{"compound": "Sc2GaP", "space_group": "Cmcm, #63", "method": "LDA", "remark": "doubtful: it includes the strain energy of another functional's geometry", "E_f [eV per atom]": -1.10}
{"compound": "SbSCl (antimony sulfochloride)", "space_group": "P3m1, #156", "method": "r2SCAN+D3(BJ)", "E_f [eV per atom]": -0.60}
{"compound": "AgTi2As3", "space_group": "P-4m2", "method": "PBEsol", "E_f [eV per atom]": -0.50}
{"compound": "ordered SnS0.75Se0.25Te", "space_group": "P3m1, #156", "method": "LDA", "remark": "doubtful: it includes the strain energy of another functional's geometry", "E_f [eV per atom]": -0.19}
{"compound": "Ge2C", "space_group": "I-4m2, #119", "method": "optB86b-vdW", "E_f [eV per atom]": 0.52}
{"compound": "FeNi4", "space_group": "I4/m", "method": "SevenNet-0 (machine-learned potential)", "E_f [eV per atom]": -0.04}
{"compound": "ZrTiZn", "space_group": "I4mm", "method": "PET-OMat-S (machine-learned potential)", "E_f [eV per atom]": -0.17}
{"compound": "Ba6Sn2PbGe3", "space_group": "C2, #5", "method": "PET-OMat-S (machine-learned potential)", "E_f [eV per atom]": -0.62}
{"compound": "HfTaGa", "space_group": "Ima2, #46", "method": "r2SCAN+D3(BJ)-ATM+SOC", "E_f [eV per atom]": -0.41}
{"compound": "ordered Sr2.5Ca0.5Ag2In", "space_group": "C2/m, #12", "method": "PET-OMat-S (machine-learned potential)", "E_f [eV per atom]": -0.34}
{"compound": "Cd3PbSe4", "space_group": "Pmmm, #47", "method": "MS-PBEl", "E_f [eV per atom]": -0.43}
{"compound": "Zr3Pt4Sb4", "space_group": "I-42m", "method": "LDA", "remark": "doubtful: it includes the strain energy of another functional's geometry", "E_f [eV per atom]": -0.89}
{"compound": "CsRbSrS2O8", "space_group": "R3m, #160", "method": "r²SCAN", "E_f [eV per atom]": -2.21}
{"compound": "ordered Sr0.25Ca0.75S", "space_group": "R-3m, #166", "method": "r²SCAN", "E_f [eV per atom]": -2.47}
{"compound": "HgPb3Se4", "space_group": "P-43m, #215", "method": "PBEsol", "E_f [eV per atom]": -0.22}
{"compound": "Rb2PbSe2O8", "space_group": "R-3m, #166", "method": "MACE-MPA-0 (machine-learned potential)", "E_f [eV per atom]": -1.36}
{"compound": "ordered AgInSe0.5Te1.5", "space_group": "C2, #5", "method": "PBEsol", "E_f [eV per atom]": -0.25}
{"compound": "MgZn2O3", "space_group": "Immm", "method": "HSE06", "E_f [eV per atom]": -1.88}
{"compound": "Ti3Zn2Ga", "space_group": "P4/mmm, #123", "method": "AM05", "remark": "doubtful: it includes the strain energy of another functional's geometry", "E_f [eV per atom]": -0.32}
{"compound": "ordered Cs0.5Rb0.5PbF3", "space_group": "Pm, #6", "method": "PET-MAD-S 1.6 (machine-learned potential)", "E_f [eV per atom]": -2.68}
{"compound": "RuPdAl2", "space_group": "Fm-3m", "method": "PBEsol", "E_f [eV per atom]": -0.81}
{"compound": "TaW2Ru", "space_group": "F-43m", "method": "RPA@r2SCAN", "E_f [eV per atom]": -0.05}
{"compound": "NaCuGa2O4", "space_group": "P-6m2", "method": "WC", "E_f [eV per atom]": -1.51}
{"compound": "HgTlInSnI4", "space_group": "Cm, #8", "method": "HSE06", "E_f [eV per atom]": -0.56}
{"compound": "SrYAu2Zn2", "space_group": "P-3m1, #164", "method": "PET-OMat-S (machine-learned potential)", "E_f [eV per atom]": -0.66}
{"compound": "YTlGeCl6", "space_group": "P312, #149", "method": "r²SCAN", "E_f [eV per atom]": -1.73}
{"compound": "BaCu2P4", "space_group": "I4/mmm, #139", "method": "BEEF-vdW", "E_f [eV per atom]": -0.43}
{"compound": "HfTi4VN6", "space_group": "P4/mmm, #123", "method": "mBEEF", "remark": "doubtful: it includes the strain energy of another functional's geometry", "E_f [eV per atom]": -1.67}
{"compound": "Be2C3", "space_group": "Pnnm", "method": "MACE-MPA-0+D3(BJ) (machine-learned potential)", "remark": "doubtful: it relaxed to a cell whose proportions differ from the given one's by over 8%", "E_f [eV per atom]": 0.42}
{"compound": "Pd3In", "space_group": "Pm-3m", "observed": "Pd3In (I4/mmm): formation enthalpy = -212.6 kJ/mol, or -0.5509 eV/atom (powder, 320 K, liquid-tin solution calorimetry)", "method": "PET-OMAD-S (machine-learned potential)", "E_f [eV per atom]": -0.45}
{"compound": "LiBeZrAu", "space_group": "F-43m, #216", "method": "PET-OMAD-S+D3(BJ) (machine-learned potential)", "E_f [eV per atom]": -0.24}
{"compound": "La2PtAu", "space_group": "R3m", "method": "PET-MAD-S 1.6 (machine-learned potential)", "E_f [eV per atom]": -1.02}